Formula & Symmetry & System & Theory & Remark & Result & measured \\
\hline
B4N3P & Pmm2, no. 25 & +1.2% strain applied along the [010] axis & GFN1-xTB (tight binding) & - & elastic strain energy 1.861 meV atom⁻¹; uniaxial tensile stress (negative in compression) 6.790 GPa & - \\
RbKCa2F6 & Fm-3m, no. 225 & - & r²SCAN & - & atomic volume 18 Å^3/atom & - \\
Lu2Si3O9 & P63/mcm, no. 193 & - & MACE-MPA-0 (machine-learned potential) & - & K0 137 GPa & - \\
omega-phase Ti & - & pressure: 12 GPa & GGA-PBEsol & - & density of states within about 0.2 eV of the Fermi energy 0.932 states/eV per atom & - \\
MgZnW2O8 & P2, no. 3 & +1% strain applied along the [001] axis & GGA-PBEsol & - & elastic strain energy 0.645 meV atom⁻¹; uniaxial tensile stress (negative in compression) 2.095 GPa & - \\
Hf2N2ClBr & Pmm2, no. 25 & - & PET-OMat-S+D3(BJ) (machine-learned potential) & - & lowest optical-branch frequency at the BZ center (negative for an imaginary mode) 58.74 cm-1 & - \\
Hf3CN2 & P-3m1, no. 164 & - & WC & - & density of states within about 0.2 eV of the Fermi energy 0.274 states/eV per atom & - \\
CdS & P3m1, no. 156 & (0001) biaxial strain, ε = +3% & Stillinger-Weber (force field) & - & atomic volume 26 Å^3/atom & unstrained CdS (F-43m): volume 24.81 Å³/atom (diffraction) \\
MnRu2Si & Fm-3m & on the lattice of MnFe2Si & GGA-PBEsol & - & magnetic moment 0.7 Bohr magnetons per atom & - \\
BaPbZr2O6 & Amm2 & - & MACE-MPA-0+D3(BJ) (machine-learned potential) & - & formation energy -3.0 eV per atom & - \\
hcp Re & P63/mmc & +1% biaxial strain in the (11-20) plane & DFT-LDA & - & density of states within about 0.2 eV of the Fermi energy 0.817 states/eV per atom & - \\
LuF3 & P-3m1 & -3.6% uniaxial strain along [0001], other dimensions held & GW (G₀W₀@PBE) & doubtful & computed energy gap 7.1 eV & - \\
Zn5Se2Te3 & I-4m2, no. 119 & - & PBE0 & - & computed minimum direct band gap 2.641 eV & - \\
Ru3Al & Immm, no. 71 & - & PET-MAD-S 1.6 (machine-learned potential) & - & K0 244 GPa & - \\
SrHfMo2P6 & Pma2, no. 28 & - & GGA-PBEsol & - & atomic volume 17 Å^3/atom & - \\
ZrVSe2Te2 & - & free-standing 2D crystal & GGA-PBE & doubtful & formation energy -0.8 eV per atom & - \\
Ni2TeCS2 & P21, no. 4 & (001) biaxial strain, ε = +0.5% & GGA-PBE & - & computed energy gap 0.0 eV & - \\
tetragonal BaTiO3 & P4mm & - & GW (G₀W₀@LDA) & - & computed energy gap 3.4 eV & band gap 3.3 eV (tetragonal) \\
TaNbC2 & P-6m2, no. 187 & +2% strain applied along the [11-20] axis & GGA-PBEsol & - & density of states within about 0.2 eV of the Fermi energy 0.433 states/eV per atom; average Fermi velocity 6.099 10⁵ m/s; uniaxial tensile stress (negative in compression) 0.796 GPa & - \\
GaAlAsBi & Pmm2, no. 25 & - & rSCAN & - & formation energy -0.2 eV per atom & - \\
Sn2GeSi & Pm & -3% uniaxial strain along [001], other dimensions held & MACE-MPA-0 (machine-learned potential) & - & elastic strain energy 8.121 meV atom⁻¹; uniaxial tensile stress (negative in compression) -3.200 GPa & - \\
Mg2TiSiO6 & R3, no. 146 & - & rigid-ion Morse (force field) & - & K0 177 GPa & - \\
inverse perovskite Ba3PbO & - & (001) biaxial strain, ε = -1.6% & r2SCAN+D3(BJ) & - & elastic strain energy 5.051 meV atom⁻¹; average in-plane stress (tensile positive) -1.481 GPa & - \\
Ca2ScVO6 & I4/m, no. 87 & - & GGA-PBEsol & - & length of lattice vector a 5.380 Å; length of lattice vector c 7.837 Å; calculated density 3.984 g/cc; mean nearest-neighbor separation 1.996 Å & - \\